Simulation summary

Crystal, Space group, Case, observed, Method, Remark, Result
In2Al5As4P3, R3m, -, -, r2SCAN meta-GGA, -, direction-averaged hole mass m_h (harmonic mean) 0.314 m_e
Cu4SiGeS4Te2, Cm, -, -, r2SCAN meta-GGA, -, calculated energy band gap 0.4 eV
MgTiPt6, P4/mmm, -, -, DFT (PBEsol), without LO-TO splitting, ω_max(Γ) 296 cm-1
Sc2CdO4, R3m, fixed Sc2ZnO4 cell, -, r2SCAN meta-GGA, -, mean nearest-neighbour (NN) spacing 2.021 Å; mean bond length between the Cd site and its 4 nearest neighbours 2.112 Å
Ta2GaSi, R3m, -, -, WC, -, density of states within about 0.2 eV of the Fermi energy 0.628 states/eV per atom; average Fermi velocity 3.780 10⁵ m/s
Al2Sn2Se3S, Fmm2, -, -, PET-OMat-S (machine-learned potential), -, min. optical phonon freq. at Γ (imag. as negative) 42.69 cm-1
CsNaHgSe2, I-4m2, -, -, HSE06 hybrid DFT, -, V/N 31 Å³ per atom
ordered Ge0.75Si0.25, P-4m2, -1.5% uniaxial deformation along [001], -, r2SCAN meta-GGA, -, a 3.982 Å; unit-cell parameter c 5.519 Å; mass per unit volume 4.667 g/cc; mean nearest-neighbour (NN) spacing 2.413 Å; shortest Si–neighbor distance in the first coordination shell 2.404 Å; longest Si–neighbour distance in the first coordination sphere 2.404 Å
MgTa2O6, P42/mnm, +3% biaxial strain in the (001) plane, "unstrained MgTa2O6 (P42/mnm): refractive index 2.07 (in the basal plane, direct focusing in a polarizing microscope)", DFT (PBEsol), -, ⟨ε_∞⟩ 5.091; zero-frequency electronic refractive index (directional average) 2.256; Δn (n_e − n_o) 0.081; min. optical phonon freq. at Γ (imag. as negative) 16.14 cm-1
ordered AlP0.4As0.6, Imm2, -, -, OFR2, -, V/N 22 Å³ per atom
ZrAu2Ga, Fm-3m, -, -, HSE06 hybrid DFT, -, calculated energy band gap 0.0 eV
Ba4Zn3AgGe4, I-42m, -, -, PET-OMat-S (machine-learned potential), -, V/N 28 Å³ per atom